Computed values

Q: What does r2SCAN give for ordered GeS₀.₂₅Se₀.₅Te₀.₂₅ (No. 25)?
A: The near-Fermi-level density of states (DOS, window half-width ≈ 0.2 eV) is 0.007 states/eV per atom.

Q: What does MACE-MPA-0 (machine-learned potential) give for Ag₅CuBi₂ (No. 25)?
A: The E_form is 0.08 eV/atom.

Q: What does SevenNet-l3i5 (machine-learned potential) give for VMoC (No. 156) ((112̄0) in-plane biaxial strain of -1%)?
A: The average volume per atom is 11.8 Å³/atom.

Task: estimate the MACE-MPA-0 (machine-learned potential) result for LuTiO₂S (No. 123).
Answer: average volume per atom 14.3 Å³/atom

Q: What does PET-OMat-S+D3(BJ) (machine-learned potential) give for 1T-hafnium(IV) selenide (-1.5% uniaxial strain parallel to [112̄0])?
A: The average volume per atom is 24.0 Å³/atom.

Q: What does PET-OMat-S (machine-learned potential) give for AgCu₂Sn (No. 187)?
A: The E_form is 0.22 eV/atom.

Task: estimate the PBE result for orthorhombic PtSi (Pnma).
Answer: unit-cell parameter a 5.662 Å, b-axis length 3.625 Å, unit-cell parameter c 5.997 Å, crystal density 12.04 g/cm3, average nearest-neighbor distance 2.438 Å and closest interatomic contact involving platinum 2.438 Å
As measured, PtSi (Pnma) has a = 5.595, b = 3.603, c = 5.932 Å (diffraction, on the paper's own axes) and a density of 12.47 g/cm³ (orthorhombic).

Q: What does PET-OMAD-S (machine-learned potential) give for Ta₂NbMoP₄ (No. 156) (+4.5% (0001) biaxial strain, out-of-plane dimension fixed)?
A: The strain energy per atom is 64.73 meV atom⁻¹ and the average in-plane stress (tensile positive) is 13.92 GPa.

Task: estimate the rev-vdW-DF2 result for HfZrO4 (P-4m2) (-1% biaxial strain in the (001) plane).
Answer: calculated bandgap energy 4.34 eV

Q: What does CHGNet 0.3.0 (machine-learned potential) give for elemental tantalum (No. 229)?
A: The average volume per atom is 18.4 Å³/atom.
In experiments on it, the volume is 18.01 Å³/atom (diffraction).

Task: estimate the HSE06@PBE result for lithium metaniobate (No. 33) ((001) in-plane biaxial strain of +1.2%).
Answer: calculated bandgap energy 5.01 eV
Experimentally, unstrained LiNbO3 (R3c) has an optical gap of 3.8 eV (single crystal, approximate, absorption edge at 330 nm).

Q: What does LDA give for ordered Hf₀.₅Ti₀.₅Se₂ (No. 7) (remark: doubtful: it includes the strain energy of another functional's geometry)?
A: The E_form is -1.07 eV/atom.

Q: What does PBEsol give for lithium metatantalate (No. 63) ((100) in-plane biaxial strain of -1%)?
A: The average volume per atom is 13.8 Å³/atom.
Experimentally, unstrained LiTaO3 (R3c) has a volume of 10.56 Å³/atom (diffraction).

Q: What does PW91 give for ordered ZnS₀.₅Se₀.₅ (No. 156)?
A: The average volume per atom is 21.7 Å³/atom.

Q: What does SCAN give for ReCl6 (R-3) (-3% uniaxial strain along [0001])?
A: The near-Fermi-level density of states (DOS, window half-width ≈ 0.2 eV) is 0.459 states/eV per atom, the DOS spin polarization near EF is 99.97 % and the highest spin magnetic moment among all atomic sites is 1.014 μ_B.

Q: What does LDA give for Li₂HgSi₂O₆ (No. 148)?
A: The calculated minimum direct band gap is 1.846 eV.

Task: estimate the PBE0@PBE result for a 2D sheet of ordered Hf₀.₅Zr₀.₅S₂ (in-plane εxx = εyy = +3%).
Answer: calculated bandgap energy 3.28 eV

Q: What does PBE give for Hf₂NCl (No. 187)?
A: The E_form is -0.93 eV/atom.

Task: estimate the SCAN result for rhombohedral bismuth iron oxide.
Answer: highest spin magnetic moment among all atomic sites 3.965 μ_B
Experiment gives it an ordered moment of 3.7 μB (perovskite, for Fe, neutron diffraction).

Task: estimate the LDA result for Ta₃B₂Si (No. 164) (+0.8% uniaxial strain parallel to [0001]).
Answer: unit-cell parameter a 3.231 Å, unit-cell parameter c 8.809 Å, crystal density 12.35 g/cm3, average nearest-neighbor distance 2.302 Å, shortest center-to-vertex distance in the Ta coordination polyhedron 2.219 Å and longest Ta–X distance (X = first-shell neighbor) 2.289 Å

Task: estimate the PBE result for Zr₂Si₃C₅ (No. 160) (remark: doubtful).
Answer: electron effective mass 0.49 m_0

Task: estimate the PBEsol result for Cs₂ZnS₂O₆ (No. 166) (remark: without LO-TO splitting).
Answer: highest optical phonon frequency at Γ 920 cm-1

Task: estimate the SevenNet-0 (machine-learned potential) result for ordered MgSe₀.₇₅Te₀.₂₅ (No. 156).
Answer: E_form -1.15 eV/atom

Task: estimate the PBE result for rocksalt barium monoselenide (+2.4% (001) biaxial strain, out-of-plane dimension fixed).
Answer: strain energy per atom 10.55 meV atom⁻¹ and average in-plane stress (tensile positive) 1.918 GPa